DFT results

Formula	Space group	System	Method	Shear modulus G [GPa]	Young's modulus E [GPa]	experiment
cubic Li2NiSi	F-43m, No. 216	-	DFT (r2SCAN)	58	143	-
orthorhombic Re5MnB2	Amm2, No. 38	spin-restricted	DFT (r2SCAN)	159	418	-
cubic Rb2LiBiF6	Fm-3m, No. 225	-	DFT (r2SCAN)	17.8	47	-
3R-CuCrO2	-	-	DFT (r2SCAN)	60	161	-
monoclinic EuSiN2	P21/c, No. 14	-	DFT (r2SCAN)	38	101	-
3R-CuAlO2	-	-	DFT (r2SCAN)	89	230	-
RuAs	Pnma	-	DFT (PBE)	65	174	-
hexagonal HfPd6Tl	P-6m2, No. 187	-	DFT (r2SCAN)	52	142	-
Li2PdSb2	P21/c	-	r2SCAN+rVV10	23	60	-
cubic PtSbTe	P213, No. 198	-	DFT (r2SCAN)	43	113	-
tetragonal EuIr2Si2	I4/mmm, No. 139	-	DFT (r2SCAN)	106	255	-
rhombohedral GeTe	-	-	DFT (r2SCAN)	23.9	57	shear modulus = 23.4 GPa (ultrasonic pulse-echo time of flight), Young's modulus = 50.9 GPa (resonant ultrasound spectroscopy at room temperature)
rhombohedral Na2Si(BO3)2	R-3, No. 148	-	r2SCAN+rVV10	74.2	187	-
cubic ThB6	Pm-3m, No. 221	spin-restricted	DFT (PBE)	121	301	-
Pt5InAs	P4/mmm	-	DFT (r2SCAN)	66	179	-
monoclinic Ba2Zr3O8	C2/m, No. 12	-	DFT (r2SCAN)	41	108	-
rhombohedral WF3	R-3c, No. 167	-	DFT (r2SCAN)	15	38	-
hexagonal Ca2PdCuAs2	P-6m2, No. 187	spin-restricted	DFT (r2SCAN)	35	90	-
Heusler Ni2ZrGa	-	-	DFT (PBE)	24.9	71	-
full-Heusler Co2ZrSn	-	-	DFT (r2SCAN)	87	222	-
cubic Ba3SrO4	Pm-3m, No. 221	-	DFT (r2SCAN)	41	105	-
monoclinic NaAgMoO4	C2/m, No. 12	-	DFT (r2SCAN)	19.2	51	-
hexagonal LiBe6	P-6m2, No. 187	-	DFT (r2SCAN)	87	201	-
tetragonal HoOBr	P4/nmm, No. 129	-	r2SCAN+rVV10	31	75	-